Calculated properties

WC gives InGaAl2O6 [R3] (-1.2% biaxial strain in the (0001) plane) a calculated direct gap E_g,dir of 3.148 eV.

HSE06@PBE gives YInGeSiO7 [P1] (+2% biaxial strain in the (001) plane) a calculated direct gap E_g,dir of 4.666 eV.

HSE06@PBE gives SnGe3O8 [C2/m] a calculated direct gap E_g,dir of 3.407 eV.

HSE06@PBE gives InS [P6_3/mmc] a calculated direct gap E_g,dir of 1.524 eV. In experiments on InS (orthorhombic, Pnnm), the smallest direct gap is 2.58 eV (single crystal, 10 K, optical absorption).

r²SCAN predicts that KThCuS3 [Cmcm] has a calculated direct gap E_g,dir of 2.283 eV. In the lab, it shows an optical gap of 2.95 eV (at an unstated temperature, by optical spectroscopy).

HSEsol predicts that Sn4Ge2Se3Te3 [P3m1] (remark: doubtful: the gap is so narrow that the bands may be crossed or inverted) has a calculated direct gap E_g,dir of 0.141 eV.

GW (G0W0@PBE) gives InAlAsSb [Pmm2] a calculated direct gap E_g,dir of 0.619 eV.

GGA-PBE predicts that Li2BiCl5 [I4/m] has a calculated direct gap E_g,dir of 2.262 eV.

PBE0 predicts that cubic CaZrO3 has a calculated direct gap E_g,dir of 6.110 eV.

HSE06@PBE predicts that Ga6PAs5 [Cm] (-0.75% biaxial strain in the (001) plane) has a calculated direct gap E_g,dir of 1.202 eV.

HSE06@PBE predicts that Ge3Si3N8 [C2] (+2.4% uniaxial strain along [001]) has a calculated direct gap E_g,dir of 4.811 eV.

GLLB-SC predicts that PbSnO2 [P4mm] has a calculated direct gap E_g,dir of 2.491 eV.

revPBE gives Y3InGa3AlN8 [Pm] (+3% uniaxial strain along [001], other dimensions held) a calculated direct gap E_g,dir of 1.554 eV.

GLLB-SC gives Ga2PAs [P3m1] a calculated direct gap E_g,dir of 1.686 eV. In experiments on GaP0.5As0.5 (alloy, F-43m), the smallest direct gap is 2.04 eV (polycrystal, 1e+17 carriers per cm³, 300 K, electroreflectance).

GGA-PBEsol predicts that a free-standing 2D crystal of AuGaBr4 (on the lattice of AgGaBr4) has a calculated direct gap E_g,dir of 0.859 eV.

GW (G0W0@PBE) predicts that MgSiN2 [P3m1] (+0.5% biaxial strain in the (0001) plane) has a calculated direct gap E_g,dir of 2.706 eV. Measurements on MgSiN2 (Pna21) find a smallest direct gap of 6.35 eV (film, optical transmittance).

HSE gives TiSiO4 [Cmmm] (-1% biaxial strain in the (001) plane) a calculated direct gap E_g,dir of 2.674 eV.

HSE predicts that a free-standing 2D crystal of WMoO6 (+1% uniaxial strain along a shortest lattice vector) has a calculated direct gap E_g,dir of 3.420 eV.

HSEsol predicts that InGaN2 [P3m1] (at 2 GPa) has a calculated direct gap E_g,dir of 1.293 eV. Experiment gives In0.5Ga0.5N (alloy, wurtzite, P63mc) a band gap of 1.75 eV (film, 295 K, optical absorption).

GW (G0W0@PBE) predicts that SnO2 [P4_2/nmc] has a calculated direct gap E_g,dir of 1.962 eV. In the lab, SnO2 (rutile, P42/mnm) shows a band gap of 3.5 eV.

GGA-PBE gives YF3 [Pm-3m] a calculated direct gap E_g,dir of 7.626 eV.

HSE06@PBE gives LiAlSn2P4 [I-4] a calculated direct gap E_g,dir of 1.827 eV.

GGA-PBE gives InAlP2 [P-4m2] a calculated direct gap E_g,dir of 1.579 eV. Measurements on In0.5Al0.5P (zincblende random alloy, F-43m) find a smallest direct gap of 2.6 eV (film, low-temperature optical absorption).

r²SCAN gives Li7NbO6 [R3] a calculated direct gap E_g,dir of 4.393 eV.